DFT results

Compound; Space group; Case; Theory; Bulk modulus [GPa]; observed
Ba; Im-3m, no. 229; -; PET-OMAD-S (machine-learned potential); 7; bulk modulus = 10.5 GPa (isothermal)
Hf3TiH8; I4/mmm; -; GGA-PBEsol; 153; -
AlSb; F-43m; at 4 GPa; GGA-PBEsol; 71; AlSb (zincblende, F-43m) at ambient pressure: bulk modulus = 57 GPa (EDXD)
chalcopyrite CuGaTe2; I-42d; -; PET-OMAD-S (machine-learned potential); 53; bulk modulus = 44 GPa (chalcopyrite)
RuRhAgTi; F-43m, no. 216; -; MACE-MPA-0 (machine-learned potential); 163; -
ZnCd3Se4; Cm, no. 8; -; GGA-PBEsol; 54; -
GaBP2; R3m; +3% biaxial strain in the (0001) plane; PBE+D3(BJ); 87; -
rock-salt LaP; Fm-3m, no. 225; -; PET-OMAD-S (machine-learned potential); 68; bulk modulus = 67 GPa
rock-salt HfN; -; under 6 GPa pressure; PET-OMAD-S (machine-learned potential); 264; HfN (rock salt, Fm-3m) at ambient pressure: bulk modulus = 306 GPa (from single-crystal elastic constants)
delafossite CuInO2; R-3m; -; GGA-PBEsol; 136; -
MgCuP; P6_3/mmc, no. 194; -; PET-OMat-S (machine-learned potential); 88; -
zinc-blende CdS; F-43m; -2.4% biaxial strain in the (001) plane; GGA-PBEsol; 65; unstrained CdS (wurtzite, P63mc): bulk modulus = 62 GPa (298 K)
SnN3; R-3m; -; r²SCAN; 113; -
BaH2; Fm-3m; -; GGA-PBEsol; 31; -
epsilon-ZrH2; -; -; LDA; 147; bulk modulus = 119 GPa (body-centred tetragonal, powder, synchrotron X-ray diffraction in diamond anvil cell)
α-MgH2; P4_2/mnm, no. 136; -; GGA-PBEsol; 52; bulk modulus = 43 GPa (give or take 2, at room temperature)
NiCuAl2; P4/mmm, no. 123; -; GGA-PBEsol; 153; -
In3As2Sb; I-4m2, no. 119; -; PET-OMAD-S (machine-learned potential); 48; -
KYS2; R-3m, no. 166; -; GGA-PBEsol; 47; -
wurtzite ZnS; P6_3mc, no. 186; under 10 GPa pressure; GGA-PBEsol; 121; ZnS (P63mc) at ambient pressure: bulk modulus = 76 GPa (single crystal)
hexagonal close-packed Li; -; -; PET-OMAD-S (machine-learned potential); 13; Li (bcc, Im-3m): bulk modulus = 12.1 GPa (single crystal, from stiffness constants)
LaI3; P6_3/m, no. 176; -; GGA-PBE; 14; -
B2 PdCu; Pm-3m; -; LDA; 209; -
4H-Ge; -; -; GGA-PBEsol; 65; Ge (Fd-3m): bulk modulus = 76 GPa (isotropic aggregate from single-crystal elastic data)
sphalerite ZnTe; -; uniaxial [111] strain of +1%; GGA-PBEsol; 50; unstrained ZnTe (zincblende, F-43m): bulk modulus = 51 GPa
rhombohedral Ni3Se2; -; -; GGA-PBEsol; 125; -
Ta2MoN3; P-62m, no. 189; -; GGA-PBEsol; 333; -
GaScAl2N4; R-3m, no. 166; -; GGA-PBEsol; 238; -
dhcp La; P63/mmc; -; r²SCAN; 23; bulk modulus = 28 GPa (hexagonal)
CsCl-type CsI; -; -; LDA; 17; bulk modulus = 11.9 GPa (B2 (CsCl-type))
Ti2Sn; P6_3/mmc, no. 194; -; PET-OMAD-S (machine-learned potential); 114; -
Tl; P63/mmc; at 1 GPa; GGA-PBEsol; 42; Tl (hcp, P63/mmc) at ambient pressure: bulk modulus = 35.9 GPa